DFT results

crystal; space group; case; experiment; theory; result
Mo3IrCuAl3; P3m1; -; -; DFT (r2SCAN); "lattice constant a 4.262 Å; lattice constant c 7.942 Å; density 8.302 g/cm³; mean distance to the nearest neighbour 2.576 Å"
ZnHgTe2; Pmn21; at 1 GPa; -; DFT (r2SCAN); "lattice constant a 4.439 Å; lattice constant b 8.915 Å; lattice constant c 6.291 Å; density 6.954 g/cm³; mean distance to the nearest neighbour 2.672 Å; mean distance from the Zn site to its 4 nearest neighbours 2.643 Å"
RuB2; Pmmn; -0.5% biaxial strain in the (100) plane; "RuB2 (Pmmn): a = 2.866 Å (powder XRD, on the paper's own axes); unstrained RuB2 (Pmmn): density 7.567 g/cm³ (X-ray)"; DFT (r2SCAN); "lattice constant a 2.879 Å; lattice constant b 4.619 Å; lattice constant c 4.018 Å; density 7.626 g/cm³; mean distance to the nearest neighbour 1.929 Å; shortest distance from B to its first shell of neighbours 1.818 Å"
monoclinic WO3; P21/c; -; a = 7.297, b = 7.528, c = 7.68 Å (monoclinic, powder, P21/n setting, XRD Rietveld refinement, on the paper's own axes), density 7.16 g/cm³ (crystalline, approximate); DFT (PBEsol); "lattice constant a 7.613 Å; lattice constant b 7.503 Å; lattice constant c 10.78 Å; density 7.036 g/cm³; mean distance to the nearest neighbour 1.798 Å; β of the conventional cell 134.7 °"
AlInO2; I4mm; +2% uniaxial strain along [110]; -; DFT (r2SCAN); "lattice constant a 3.668 Å; lattice constant c 9.040 Å; density 4.747 g/cm³; mean distance to the nearest neighbour 1.992 Å; shortest distance from Al to its first shell of neighbours 1.913 Å; longest distance from Al to its first shell of neighbours 1.913 Å"
Cl3 Fr1 Tl2; I4/mmm; -; -; DFT (r2SCAN); "lattice constant a 4.771 Å; lattice constant c 19.94 Å; density 5.403 g/cm³; mean distance to the nearest neighbour 3.152 Å; mean distance from Tl to its 6 nearest neighbours 3.322 Å"
Ga1 La1 N1 Pt1; P4/nmm; -; -; DFT (r2SCAN); "lattice constant a 3.973 Å; lattice constant c 8.944 Å; density 9.828 g/cm³; mean distance to the nearest neighbour 2.171 Å"
ordered CdSe0.5Te0.5; R3m; +2% strain applied along the [0001] axis; -; DFT (r2SCAN); "lattice constant a 4.463 Å; lattice constant c 22.44 Å; density 5.551 g/cm³; mean distance to the nearest neighbour 2.715 Å; shortest distance from Se to its first shell of neighbours 2.671 Å; longest distance from Se to its first shell of neighbours 2.711 Å"
InAlPSb; P2221; -; -; DFT (r2SCAN); "lattice constant a 6.023 Å; lattice constant b 6.030 Å; lattice constant c 6.005 Å; density 4.486 g/cm³; mean distance to the nearest neighbour 2.530 Å"
As1 Na1 Zn1; P63/mmc; -; -; DFT (r2SCAN); "lattice constant a 4.158 Å; lattice constant c 8.660 Å; density 4.183 g/cm³; mean distance to the nearest neighbour 2.678 Å"
Fe2 Si1; P-3m1; -; "a = 4.052 Å (hexagonal); Fe2 Si1 (phase not stated): density 7 g/cm³"; DFT (PBEsol); "lattice constant a 3.883 Å; lattice constant c 4.776 Å; density 7.443 g/cm³; mean distance to the nearest neighbour 2.358 Å; shortest distance from Fe to its first shell of neighbours 2.344 Å; longest distance from Fe to its first shell of neighbours 2.401 Å"
LiF; P63/mmc; -; LiF (cubic, Fm-3m): density 2.63 g/cm³; DFT (r2SCAN); "lattice constant a 3.280 Å; lattice constant c 4.000 Å; density 2.312 g/cm³; mean distance to the nearest neighbour 1.894 Å"
Br1 Cd1 H1; P1; -; -; DFT (PBEsol); "lattice constant a 3.957 Å; lattice constant b 3.958 Å; density 3.964 g/cm³; mean distance to the nearest neighbour 2.052 Å; mean distance from Cd to its 4 nearest neighbours 2.728 Å"
S1 Te5 Zn6; Cm; +1% equibiaxial strain in (001); -; r²SCAN+D3(BJ); "lattice constant a 7.358 Å; lattice constant b 12.74 Å; lattice constant c 7.368 Å; density 5.417 g/cm³; mean distance to the nearest neighbour 2.532 Å; shortest distance from Te to its first shell of neighbours 2.616 Å"
Hf3FeRh2; P4/mmm; -; -; DFT (r2SCAN); "lattice constant a 3.223 Å; lattice constant c 9.683 Å; density 13.16 g/cm³; mean distance to the nearest neighbour 2.764 Å"
Ca1 Cs2 H4; I4/mmm; -; a = 4.597, c = 15.528 Å (diffraction); DFT (r2SCAN); "lattice constant a 4.591 Å; lattice constant c 15.52 Å; density 3.147 g/cm³; mean distance to the nearest neighbour 2.545 Å"
cotunnite HfO2; -; -2.4% equibiaxial strain in (001); unstrained HfO2 (tetragonal, P42/nmc): density 10 g/cm³ (high-temperature form); DFT (r2SCAN); "lattice constant a 5.408 Å; lattice constant b 3.237 Å; lattice constant c 6.598 Å; density 12.10 g/cm³; mean distance to the nearest neighbour 2.144 Å; shortest distance from Hf to its first shell of neighbours 2.118 Å"
Al1 In3 N1 P3; Cm; -; -; DFT (r2SCAN); "lattice constant a 13.16 Å; lattice constant b 3.857 Å; lattice constant c 6.815 Å; density 4.679 g/cm³; mean distance to the nearest neighbour 2.308 Å; β of the conventional cell 101.1 °"
As2 Ni1 Sr1 Ti1; I-4m2; -; -; DFT (r2SCAN); "lattice constant a 3.966 Å; lattice constant c 12.91 Å; density 5.626 g/cm³; mean distance to the nearest neighbour 2.632 Å"
Ge1 Si2; I41/amd; -; -; DFT (r2SCAN); "lattice constant a 3.896 Å; lattice constant c 16.50 Å; density 3.416 g/cm³; mean distance to the nearest neighbour 2.372 Å; shortest distance from Si to its first shell of neighbours 2.360 Å; longest distance from Si to its first shell of neighbours 2.397 Å"
ordered K0.5Na0.5Mg0.25Zn0.75P; Fmm2; +2% strain applied along the [100] axis; -; hybrid DFT (HSE06); "lattice constant a 8.490 Å; lattice constant b 8.353 Å; lattice constant c 14.92 Å; density 2.941 g/cm³; mean distance to the nearest neighbour 2.722 Å; shortest distance from P to its first shell of neighbours 2.468 Å"
Si1 Sn2 Ti3 Zr3; P-62m; -; -; DFT (r2SCAN); "lattice constant a 7.288 Å; lattice constant c 3.876 Å; density 6.359 g/cm³; mean distance to the nearest neighbour 2.721 Å"
C2 Si1 Ti1; P-4m2; -0.5% strain applied along the [110] axis; -; DFT (r2SCAN); "lattice constant a 3.187 Å; lattice constant c 4.622 Å; density 3.535 g/cm³; mean distance to the nearest neighbour 1.941 Å; shortest distance from Ti to its first shell of neighbours 2.028 Å; longest distance from Ti to its first shell of neighbours 2.028 Å"
Ge1 Hf2 N4; I-42d; +1.2% strain applied along the [001] axis; -; DFT (r2SCAN); "lattice constant a 7.318 Å; lattice constant c 6.701 Å; density 8.988 g/cm³; mean distance to the nearest neighbour 1.917 Å; shortest distance from N to its first shell of neighbours 1.856 Å; longest distance from N to its first shell of neighbours 2.172 Å"